Computed values

| Crystal | Space group | System | Method | V/N [Å³ per atom] | measured |
|---|---|---|---|---|---|
| NaLi2LaSb2 | P-3m1, No. 164 | - | DFT (PBEsol) | 23.8 | - |
| Sc2C | P-3m1, No. 164 | - | HSE06 hybrid DFT | 18.0 | - |
| Sc2CuAgSe4 | Cm | - | DFT (PBEsol) | 21.2 | - |
| Ti2PtPd | Cmmm | - | DFT (PBEsol) | 14.9 | - |
| CdHg2ZnS4 | Cm, No. 8 | - | HSE06 hybrid DFT | 24.2 | - |
| RuPdSi2 | Fm-3m, No. 225 | - | HISS | 12.9 | - |
| beta-GaSe | P63/mmc | +1.5% uniaxial strain along [1-100] | rVV10 | 26.0 | unstrained GaSe (P63/mmc): volume 24.24 Å³/atom (diffraction) |
| LiCdSBr | P3m1, No. 156 | - | PET-OMat-S (machine-learned potential) | 26.2 | - |
| SiNbC2 | I41/amd, No. 141 | - | BEEF-vdW | 10.1 | - |
| Heusler TiFe2Ge | - | - | BEEF-vdW | 12.1 | - |
| LaPdGa | Imm2, No. 44 | - | PET-OMat-S (machine-learned potential) | 22.5 | - |
| Sr2CaAg3 | P4/mmm, No. 123 | - | BLYP | 29.7 | - |
| Ca2STe | P4/mmm, No. 123 | - | HSE06 hybrid DFT | 28.1 | - |
| B19 MoIr | Pmma, No. 51 | - | HSE06 hybrid DFT | 14.5 | volume 14.64 Å³/atom (diffraction) |
| Cs3LiMoWO8 | P3m1 | - | DFT (PBEsol) | 20.2 | - |
| Ga3AlN4 | I-42m, No. 121 | -3% [001] uniaxial strain | DFT (PBEsol) | 11.1 | - |
| MgZnO2 | Pmn21, No. 31 | - | r2SCAN+D4 | 12.2 | - |
| Cd2Mg2S3Te | R3m, No. 160 | - | optB88-vdW | 27.1 | - |
| GaAl3AsSb3 | Amm2, No. 38 | at 1 gigapascals | PBEsol+D3(BJ) | 26.2 | - |
| Y2In2Se | C2/m, No. 12 | - | r2SCAN+SOC | 26.0 | - |
| NiSe2 | P-3m1, No. 164 | (0001)-plane biaxial strain: +1.2% | vdW-DF-cx | 18.4 | unstrained NiSe2 (Pa-3): volume 17.67 Å³/atom (diffraction) |
| Si4C3Ge | Pmm2, No. 25 | - | PET-MAD-S 1.6 (machine-learned potential) | 12.3 | - |
| Zn3HgS3Se | Amm2, No. 38 | - | HSE06 hybrid DFT | 22.2 | - |
| AgCuZnSiTe2Se2 | P1 | - | PET-OMat-S (machine-learned potential) | 26.0 | - |